Within BLYP, W4VN5 (space group I4/m, #87) (1.5 GPa) is found to have a spin polarisation near the Fermi level of 56.02 %.

Within HSE06@PBE, BaPbZr2O6 (space group Pmm2, #25) is found to have a calculated energy gap of 4.95 eV.

BaTaO3 (space group Pm-3m, #221) (biaxially strained by -1% in the (111) plane) was studied in r2SCAN+rVV10, where its mean density of states in a window of roughly ±0.2 eV centred on EF equals 0.226 states/eV per atom, its energy relative to the unstrained structure equals 2.934 meV per atom and its average of the two in-plane principal stresses (tension taken as positive) equals -3.203 GPa.

Within PBE+D3(BJ), SeS2 (space group C2, #5) (P1 atomic arrangement with 67% mixed pairs) is found to have an energy relative to the C2 ordering with 67% unlike pairs of 0.000 meV per atom.

Sr3CoSi2O8 (space group C2/c, #15) was studied in PBE+U, where its magnetic moment per atom equals 0.21 μ_B/atom.

Within AM05, Ge3Si13 (space group Cm, #8) (-1% [100] uniaxial strain) is found to have a hole effective mass (harmonic mean over directions) of 0.190 m_0.

Mg3Zn5O8 (space group Pm, #6) was studied in r2SCAN, where its calculated energy gap equals 1.97 eV.

When unstrained LaAlO3 (R-3c) is measured, the band gap is 5.6 eV (single crystal, optical measurement). Within PBEsol, LaAlO3 (space group P3m1, #156) (constrained to the LaScO3 lattice) is found to have a calculated minimum direct energy gap of 2.117 eV.